Calculated properties

We ran HSE06 hybrid DFT on V₅Tl (Cmmm) (remark: without LO-TO splitting) and found that its maximum zone-center phonon frequency (no LO-TO splitting) is 334 1/cm.
We ran rVV10 on C₁₆H₁₂N₂O₈PtS₄ (P1̄) (under 4 GPa pressure) (remark: doubtful: the cell isn't fully relaxed; without LO-TO splitting) and found that its maximum zone-center phonon frequency (no LO-TO splitting) is 3186 1/cm.
When FeNi₉Cu₂ (P4/mmm) is calculated with PET-OMat-S (machine-learned potential) (remark: without LO-TO splitting), the maximum zone-center phonon frequency (no LO-TO splitting) is 286 1/cm.
When Co₃CuNi₂ (P3m1) is calculated with MACE-MPA-0 (machine-learned potential) (remark: without LO-TO splitting), the maximum zone-center phonon frequency (no LO-TO splitting) is 266 1/cm.
We ran SevenNet-l3i5 (machine-learned potential) on VCr₂InB₄ (Pmmm) (remark: without LO-TO splitting) and found that its maximum zone-center phonon frequency (no LO-TO splitting) is 937 1/cm.
We ran GGA-PBEsol on ZnS (P3m1) (at 6 GPa) (remark: without LO-TO splitting) and found that its maximum zone-center phonon frequency (no LO-TO splitting) is 369 1/cm. Experiment gives ZnS (F-43m) at ambient pressure a highest zone-centre phonon of 277.5 cm⁻¹ (16 K, Raman scattering).
We ran PET-OMat-S (machine-learned potential) on Sc3IrZn2 (P4/mmm) (remark: without LO-TO splitting) and found that its maximum zone-center phonon frequency (no LO-TO splitting) is 273 1/cm.
When Pt6HfGe4 (P-6m2) is calculated with PET-OMat-S (machine-learned potential) (remark: without LO-TO splitting), the maximum zone-center phonon frequency (no LO-TO splitting) is 274 1/cm.